Calculated properties

crystal  symmetry  system  method  remark  result  measured
InPd₃  Pm3̄m  -  DFT (LDA)  doubtful: it includes the strain energy of another functional's geometry  energy per atom referenced to form 1 in space group I4/mmm 26.47 meV/atom  -
hcp Co  P63/mmc  started as hcp  DFT-PBE  -  calculated band-gap energy 0.00 eV  band gap = 0 eV (a metal, no gap)
LaPt₂Si  R3̄m  uniaxial strain ∥ [112̄0]: -1%  DFT-PBEsol  -  electronic density of states near the Fermi level (within about 0.2 eV) 0.450 states/eV per atom; average electron speed at the Fermi level 6.163 10⁵ m/s; ΔE vs. the undeformed cell 0.922 meV/atom; uniaxial stress (+ tensile, − compressive) -1.329 GPa  -
AsF₆Tl  R3̄  -  DFT (LDA)  -  calculated band-gap energy 3.46 eV  -
ZrMoC2  R-3m  -  DFT-PBE  -  volume 11.5 Å3/atom  -
Ni  Fm3̄m  -  PW91  -  B0 197 GPa  bulk modulus = 176 GPa (polycrystal, annealed, commercial purity)
LaB6  Pm-3m  -  DFT-r2SCAN  -  volume 10.2 Å3/atom  volume = 10.26 Å³/atom (diffraction)
Y6ScGaN8  C2/m  -  DFT-PBEsol  -  minimum first-shell distance around N 2.245 Å; largest N–ligand distance in the first coordination shell 2.439 Å  -
HfSe₈Zr₃  P1  -  HSE06@PBE  -  calculated band-gap energy 1.26 eV  -
BaSb₆Zr  C2/m  biaxial ε∥ = +2.4%, (001) plane  DFT-PBE  -  ΔE vs. the undeformed cell 5.042 meV/atom; mean in-plane normal stress in the tension-positive convention 1.015 GPa  -
BaHf₂O₆Sr  P4/mmm  applied [001]–[110] shear of +4.5%  DFT-r2SCAN  -  average nearest-neighbor distance ⟨dNN⟩ 2.223 Å; minimum first-shell distance around O 2.041 Å; largest O–ligand distance in the first coordination shell 2.095 Å  -
Li4MnCo3O8  R-3m  -2% biaxial strain in the (0001) plane  PET-OMat-S (machine-learned potential)  -  volume 8.1 Å3/atom  -
SeTi  P6₃/mmc  -  DFT-r2SCAN  doubtful: it includes the strain energy of another functional's geometry  formation energy from the elements -1.21 eV/atom  SeTi (phase not stated): formation enthalpy = -1.15 eV/atom (298.15 K, provisional value, uncertainty 42 kJ/mol, phase homogeneity range uncertain, calorimetry)
CaF₂HfO₂  R3m  -  SevenNet-l3i5 (machine-learned potential)  -  lowest optical-branch frequency at the BZ center (negative for an imaginary mode) 125.6 cm-1  -
cubic Laves phase Al₂La  Fd3̄m  -  PET-OMat-S (machine-learned potential)  without LO-TO splitting  ω_max(Γ) 316 cm-1  -
MoSi  P2₁3  +2.4% biaxial strain parallel to (110), zero out-of-plane strain  DFT-PBE  -  average nearest-neighbor distance ⟨dNN⟩ 2.473 Å; minimum first-shell distance around Si 2.460 Å; largest Si–ligand distance in the first coordination shell 3.086 Å  -
Al₄Au₄BaZr  P4mm  at a pressure of 6 GPa  optB88-vdW  -  electronic density of states near the Fermi level (within about 0.2 eV) 0.509 states/eV per atom  -
Ca₂GeN₄Ti  I4̄  uniaxial strain ∥ [100]: -3%  DFT-PBEsol  -  cell length c 7.903 Å; mass per unit volume 3.871 g/cm³; average nearest-neighbor distance ⟨dNN⟩ 2.000 Å; minimum first-shell distance around Ge 1.868 Å; largest Ge–ligand distance in the first coordination shell 1.875 Å; average lateral strain 1.830 %  -
GeN₈Si₅  R3̄m  biaxial ε∥ = -0.75%, (0001) plane  DFT-PBEsol  -  ΔE vs. the undeformed cell 2.466 meV/atom; mean in-plane normal stress in the tension-positive convention -5.941 GPa  -
AlB₂GaN₄  Amm2  uniaxial strain ∥ [001]: +2%  DFT-r2SCAN  -  calculated band-gap energy 3.51 eV  -
C₄CrHf₂Zr  C2/m  -  PET-OMat-S (machine-learned potential)  -  formation energy from the elements -0.58 eV/atom  -
AuIrMo₆  Pm3̄  biaxial ε∥ = +3%, (110) plane  DFT-r2SCAN  -  calculated band-gap energy 0.00 eV  -
As₃GaIn₂Se₆Te₃  -  two-dimensional structure, in the Sb₃In₂GaSe₆Te₃ lattice  DFT-HSE06  doubtful  E_vac − E_VBM 5.39 eV  -
InN₂Sc  C2/m  +1% biaxial strain parallel to (001), zero out-of-plane strain  DFT (LDA)  doubtful  directional harmonic mean hole mass ⟨1/mh*⟩⁻¹ 0.589 m_e  -
B3 AlAs  -  -  WC  -  formation energy from the elements -0.48 eV/atom  formation enthalpy = -27.8 kcal/mol (298 K)
CSi₃  P4̄m2  -  DFT-PBE  -  shear modulus (VRH average) 74.81 GPa; aggregate Young's modulus Y (VRH) 186.3 GPa; c11 177.1 GPa; c12 90.34 GPa; c13 83.62 GPa; c33 235.5 GPa  -
ZrSn4S8Se2  P3m1  -  optB88-vdW  -  electron effective mass m* 0.58 m_e  -
PdSi₂  P6₃/mmc  -  PET-OMat-S (machine-learned potential)  -  formation energy from the elements 0.13 eV/atom  -
CoAgCu2Al6  P3m1  -  DFT-r2SCAN  -  electronic density of states near the Fermi level (within about 0.2 eV) 0.184 states/eV per atom  -
HfZrSe4  P-3m1  -  rev-vdW-DF2  -  formation energy from the elements -1.36 eV/atom  -
AlP  R3̄m  -  DFT-PBEsol  -  calculated band-gap energy 0.00 eV  AlP (zincblende, F-43m): band gap = 2.43 eV (300 K, indirect)
MoO₆Te  P4/mmm  at a pressure of 6 GPa  DFT-PBE  doubtful: the average over energy may be far from the value at the Fermi level itself, and can even change the other way  electronic density of states near the Fermi level (within about 0.2 eV) 0.077 states/eV per atom  -